With hybrid DFT (HSE06), we obtain for TlGaMo2O8 [P-3m1] a theoretical minimum direct energy gap of 5.35 eV, a theoretical Eg (with SOC) of 5.25 eV and a theoretical smallest direct gap including spin–orbit coupling (SOC) of 5.30 eV.
Calculations on HgC3NH4Cl2 [P-1] with hybrid DFT (HSE06) yield a theoretical minimum direct energy gap of 4.06 eV, a theoretical Eg (with SOC) of 3.93 eV and a theoretical smallest direct gap including spin–orbit coupling (SOC) of 4.03 eV.
Calculations on Na4Pd(PO4)2 [C2/m, monoclinic] with hybrid DFT (HSE06) yield a theoretical minimum direct energy gap of 4.17 eV and a theoretical Eg (with SOC) of 4.12 eV.
With GW (G0W0 from r2SCAN), we obtain for BiZn2VO6 [P-1] a theoretical minimum direct energy gap of 4.69 eV, a quasiparticle weight at the valence band maximum of 0.76, a renormalisation factor Z at the conduction-band minimum of 0.73, a theoretical Eg (with SOC) of 4.63 eV and a theoretical smallest direct gap including spin–orbit coupling (SOC) of 4.66 eV. Measurements on BiZn2VO6 (P-1) find a band gap of 2.4 eV (powder, diffuse reflectance).